Ag4InGe (P-6m2)
functional: PET-MAD-S 1.6 (machine-learned potential)
stiffness matrix element C11: 94.58 GPa
stiffness matrix element C12: 92.89 GPa
stiffness matrix element C13: 49.23 GPa
stiffness matrix element C33: 139.0 GPa
stiffness matrix element C44: -0.64 GPa

CoFe (P-6m2), -1% uniaxial deformation along [0001]
functional: PBE
remark: doubtful
N(E) within ~0.2 eV of E_F: 1.840 states/eV per atom
average Fermi velocity: 2.410 10⁵ m/s
strain energy per atom: 1.513 meV atom⁻¹
uniaxial stress (+ tensile, − compressive): -4.781 GPa

caesium silver antimony chloride double perovskite (Fm-3m), under biaxial strain of -1.5% in the (001) plane
functional: PBE
calculated direct gap E_g,dir: 2.330 eV

Cs2Te (Fm-3m)
functional: PBE
isotropic shear modulus μ (Hill approximation): 5.32 GPa
isotropic Young's modulus in the Voigt–Reuss–Hill (VRH) scheme: 13.57 GPa
stiffness matrix element C11: 16.52 GPa
stiffness matrix element C12: 6.77 GPa
stiffness matrix element C44: 5.65 GPa

anatase-type ZrO2 (I41/amd)
functional: LDA
formation energy: -3.85 eV/atom
experiment: ZrO2 (phase not stated): formation enthalpy = -1097 kJ/mol (298 K)

wurtzite carborundum, starting prototype: wurtzite
functional: PBE
calculated direct gap E_g,dir: 3.954 eV
experiment: SiC (3C, F-43m): smallest direct gap = 5.8 eV (X5v-X1c critical point transition, assigned with band calculation, reflectivity)

ruthenium diselenide (RuSe2) (Pnnm)
functional: PET-MAD-S 1.6 (machine-learned potential)
compression modulus: 136 GPa

LiCr3O8 (Pnnm)
functional: PET-OMat-S (machine-learned potential)
remark: not the ground state
isotropic shear modulus μ (Hill approximation): 35.82 GPa
isotropic Young's modulus in the Voigt–Reuss–Hill (VRH) scheme: 84.27 GPa
Poisson's ratio (Voigt–Reuss–Hill average): 0.176
aggregate compressional wave velocity V_P: 5.316 km s⁻¹
transverse sound velocity v_t of the polycrystalline aggregate: 3.332 km s⁻¹
Debye temperature Θ_D from the average sound velocity: 471.0 K

NdZnSbO (P4/nmm), under biaxial strain of -1.5% in the (001) plane
functional: LDA
magnetic moment: 0.78 μB per atom

w-boron nitride, biaxially strained by +1.6% in the (11-20) plane, cell otherwise fixed
functional: PBEsol
static ε_r: 7.0
experiment: unstrained BN (phase not stated): static permittivity = 7.1

Sr2ZrNbO6 (P4/mmm), at 2 GPa
functional: LAK
N(E) within ~0.2 eV of E_F: 0.239 states/eV per atom

L10 PdFe (P4/mmm)
functional: PBE
magnetic moment: 1.65 μB per atom
experiment: PdFe (alloy, Fm-3m): saturation moment per atom = 1.685 μB (magnetic induction)

Cd2Sb2O7 (Fd-3m)
functional: PBE
mean atomic volume: 13.0 A^3/atom

In2Sb2SeTe5 (Cm)
functional: PET-OMAD-S (machine-learned potential)
mean atomic volume: 29.6 A^3/atom

delta-WN (P-6m2), +1% biaxial strain in the (0001) plane
functional: PET-MAD-S 1.6 (machine-learned potential)
remark: without LO-TO splitting
highest optical phonon frequency at Γ: 433 cm-1

Ta2NbP3 (P-6)
functional: PBEsol
mean atomic volume: 17.5 A^3/atom